Simulation summary

crystal & symmetry & case & theory & remark & result & observed \\
\hline
sphalerite-type cadmium(II) selenide & - & - & PBEsol & without LO-TO splitting & highest Γ-point phonon frequency 168 cm^-1 & zone-centre TO phonon = 169 cm⁻¹ (zincblende, 300 K) \\
intermetallic NbWRhAl & P4mm, no. 99 & - & r²SCAN & - & mean density of states in a window of roughly ±0.2 eV centred on EF 0.726 states/eV per atom; avg. Fermi velocity vF 3.102 10⁵ m/s; Drude ħω_p (rms average over x, y and z) 4.162 eV; ħω_p,ab 4.643 eV; unscreened plasma frequency along c 2.976 eV; orientation-averaged ρλ product 11.15 10⁻¹⁶ Ω m² & - \\
α-Ti & P63/mmc & +1.6% biaxial strain in the (0001) plane & AM05 & - & volume 17.1 A^3/atom & unstrained Ti (P63/mmc): volume = 17.64 Å³/atom (diffraction) \\
AlB2-type vanadium diboride & P6/mmm, no. 191 & at 15 GPa & PBEsol & - & volume 7.3 A^3/atom & VB2 (P6/mmm) at ambient pressure: volume = 7.93 Å³/atom (295 K, diffraction) \\
MgO & Fm-3m & - & WC & - & electron band mass 0.34 mₑ & - \\
ScYN2 & P4/nmm & - & r²SCAN & doubtful & electron band mass 0.23 mₑ & - \\
zinc monoselenide (ZnSe) & - & -1% [111] uniaxial strain & HSE06@PBE & - & calculated direct gap Eg,dir 2.360 eV & unstrained ZnSe (F-43m): band gap = 2.58 eV (298 K) \\
niobium zirconium titanium nitride (Nb2ZrTiN4) & P4mm, no. 99 & - & SevenNet-l3i5 (machine-learned potential) & - & wavenumber of the lowest-lying optical phonon at the Brillouin zone centre (negative if imaginary) 104.9 cm^-1 & - \\
trigonal yttrium oxide fluoride & - & - & HSE06@PBE & - & calculated electronic band gap 6.84 eV & band gap = 7.2 eV (powder) \\
beta-Ga2O3 & C2/m & - & r²SCAN & - & volume 10.6 A^3/atom & volume = 10.44 Å³/atom (273 K, diffraction) \\
ferroelectric sodium nitrite & - & -1% equibiaxial strain in (010) & HSE06@PBE & - & calculated direct gap Eg,dir 4.518 eV & unstrained NaNO2 (Imm2): optical gap = 3.14 eV (293.15 K, optical absorption edge) \\
w-boron nitride & P63mc, no. 186 & -1.2% equibiaxial strain in (10-10) & GW (G0W0 from PBE) & - & calculated direct gap Eg,dir 10.29 eV & BN (hexagonal (h-BN), P63/mmc): smallest direct gap = 6.4 eV (film, 300 K, photocurrent spectroscopy) \\
α-germanium(II) telluride & R3m, no. 160 & -1.2% equibiaxial strain in (0001) & PBEsol & - & volume 25.8 A^3/atom & unstrained GeTe (Fm-3m): volume = 27.16 Å³/atom (diffraction) \\
intermetallic ZrIr3 & P63/mmc, no. 194 & - & PW91 & - & formation energy from the elements -0.71 eV per atom & - \\
Mg2Si & Fm-3m & - & PBE & - & volume 21.5 A^3/atom & volume = 21.22 Å³/atom (diffraction) \\
α-molybdenum diboride & - & - & PBE & - & volume 8.8 A^3/atom & volume = 8.36 Å³/atom (diffraction) \\
AlB2N3 & I-4m2, no. 119 & (100) biaxial strain, ε∥ = +1%, ε⊥ = 0 & PBEsol & - & electron band mass 0.43 mₑ & - \\
CrB-type vanadium monoboride & - & - & PBEsol & - & theoretical density 5.792 g/cc; mean NN distance 1.998 Å; lattice parameter along the a axis 3.014 Å; unit-cell edge length b 7.971 Å; lattice constant c 2.948 Å; ⟨d⟩ from the V site to its 7 NNs 2.239 Å & density = 5.6 g/cm³, a = 3.059, b = 8.046, c = 2.971 Å (polycrystal, X-ray diffraction, on the paper's own axes) \\
ordered Cd0.5Mg0.5S & R3m, no. 160 & - & PET-OMAD-S (machine-learned potential) & without LO-TO splitting & highest Γ-point phonon frequency 331 cm^-1 & - \\
zinc-blende cadmium monosulfide & F-43m, no. 216 & +4.5% equibiaxial strain in (001) & PBEsol & - & calculated direct gap Eg,dir 0.776 eV & unstrained CdS (sphalerite, F-43m): band gap = 2.42 eV (298 K) \\
CuAu-type In0.5Ga0.5P & - & -1% equibiaxial strain in (001) & rSCAN & - & directionally averaged hole effective mass (harmonic mean) 0.200 mₑ; strain energy 1.745 meV/atom; avg. in-plane stress (+ = tension) -1.238 GPa & - \\
cubic boron monoarsenide & F-43m, no. 216 & at 2.5 GPa & PBEsol & - & lattice parameter along the a axis 4.741 Å; theoretical density 5.343 g/cc; mean NN distance 2.053 Å; minimum first-shell coordination distance d_min of As 2.053 Å; distance from arsenic to the furthest atom in its first coordination sphere 2.053 Å; dilatation ΔV/V -1.711 % & BAs (F-43m) at ambient pressure: density = 5.22 g/cm³; BAs (cubic, F-43m) at ambient pressure: a = 4.777 Å (298 K) \\
ordered In0.5Sc0.5N & P-4m2, no. 115 & same cell size and shape as InGaN2 & PBEsol & - & εs 11.0 & - \\
intermetallic W3Ag & Pm-3m, no. 221 & - & PBEsol & - & mean density of states in a window of roughly ±0.2 eV centred on EF 0.538 states/eV per atom; avg. Fermi velocity vF 6.400 10⁵ m/s; Drude ħω_p (rms average over x, y and z) 6.472 eV; orientation-averaged ρλ product 8.165 10⁻¹⁶ Ω m² & - \\